First-principles data

Within Stillinger-Weber (force field), ordered Cd₀.₈Zn₀.₂Te (Imm2, no. 44) is found to have a bulk modulus of 45 GPa.
SnSb₂S₂Te₂ (R3m, no. 160) (uniaxial strain ∥ [11̄00]: +2.4%) was studied in rVV10, where its lowest optical phonon at the zone centre (negative if imaginary) equals 26.38 cm⁻¹.
Ag₂PtF₆ (R3̄, no. 148) was studied in r2SCAN meta-GGA, where its theoretical band gap equals 2.69 eV.
IrCu₂ (Immm, no. 71) was studied in r2SCAN meta-GGA, where its electron-phonon coupling constant λ equals 0.300 and its electrons' mean free path at 300 K equals 12.71 nm.
Ru₂GeZn (P4/mmm, no. 123) was studied in HSE06 hybrid DFT, where its lowest optical phonon at the zone centre (negative if imaginary) equals 100.4 cm⁻¹.
Within PET-MAD-S 1.6 (machine-learned potential), ZrMo2O8 (Pmn21) (-2% uniaxial strain along [001]) is found to have an energy relative to the unstrained cell of 2.081 meV/atom and a uniaxial stress, positive in tension of -1.772 GPa.
LiBSe2 (I-42d) was studied in DFT-LDA, where its energy of formation equals -0.57 eV per atom.
ZnSn3O4 (Pmm2) was studied in rVV10, where its energy of formation equals -1.35 eV per atom.
MnGa (P2₁3, no. 198) was studied in DFT-LDA, where its net moment equals 1.22 μB per atom.
ordered WSe₁.₅Te₀.₅ (P3m1, no. 156) (-1.5% equibiaxial strain in (0001)) was studied in GW (G₀W₀@PBEsol), where its theoretical smallest direct gap equals 1.731 eV.
stannite copper zinc tin selenide was studied in MACE-MPA-0 (machine-learned potential), where its volume equals 23.9 Å³ per atom. When Cu2ZnSnSe4 (I-42m) is measured, the volume is 22.93 Å³/atom (diffraction).
Within r2SCAN+SOC, ordered W₀.₇₅Mo₀.₂₅Si₂ (P4/mmm, no. 123) is found to have a volume of 13.4 Å³ per atom.
Within SG4, CuScSe₂ (I4̄2d, no. 122) is found to have an elastic constant C33 of 78.38 GPa, an elastic constant C44 of 4.45 GPa, a Poisson's ratio (Hill average) of 0.460, a longitudinal speed of sound in a polycrystal of 3.931 km/s, a transverse speed of sound in a polycrystal of 1.070 km/s and an elastic Debye temperature of 126.8 K.
RuIrGa₂ (P4/mmm, no. 123) was studied in LDA (VWN) (remark: doubtful: the average over energy may be far from the value at the Fermi level itself, and can even change the other way), where its density of states within about 0.2 eV of the Fermi level equals 0.466 states/eV per atom.
Zr₅TiO₃ (P31m, no. 157) was studied in SevenNet-0 (machine-learned potential), where its energy of formation equals -1.76 eV per atom.
BaAgZnIn (R3m) was studied in r2SCAN meta-GGA (remark: without LO-TO splitting), where its top optical phonon equals 156 cm⁻¹.
Si3CO8 (P1) was studied in DFT (PBEsol), where its static permittivity equals 4.1.
Within DFT (PBEsol), Ca3S2Te (P-3m1) (-2.25% biaxial strain in the (0001) plane, other dimensions held) is found to have an energy relative to the unstrained cell of 10.41 meV/atom and a mean in-plane stress, positive in tension of -3.089 GPa.
Within r2SCAN+D3(BJ), K₂Rb₂SeTe (R3m, no. 160) is found to have a mean electronic relative permittivity of 3.181, a long-wavelength refractive index (mean over directions) of 1.784 and a birefringence (extraordinary less ordinary index) of 0.000.
BaHOBr (P6₃mc, no. 186) was studied in PET-OMAD-S (machine-learned potential) (remark: without LO-TO splitting), where its top optical phonon equals 3611 cm⁻¹.
Within PET-OMat-S (machine-learned potential), Ti2RuSi2 (P4/mbm) is found to have an elastic constant C44 of 105.9 GPa, a Poisson's ratio (Hill average) of 0.264, a longitudinal speed of sound in a polycrystal of 7.161 km/s, a transverse speed of sound in a polycrystal of 4.054 km/s and an elastic Debye temperature of 548.0 K.
Within r2SCAN+rVV10+SOC, TeSe₃O₈ (Ama2, no. 40) (uniaxially strained by -3% along [010], zero transverse strain) is found to have an energy relative to the unstrained cell of 1.828 meV/atom and a uniaxial stress, positive in tension of -1.395 GPa.
distrontium stannate (Pbam, no. 55) was studied in HSE06 hybrid DFT, where its theoretical band gap equals 4.17 eV. When Sr2SnO4 (Cmce) is measured, the optical gap is 4.6 eV (roughly, at an unstated temperature, by optical absorption).
Within RS-DDH, BaYAgSTe₂ (Cmcm, no. 63) is found to have a theoretical band gap of 1.46 eV.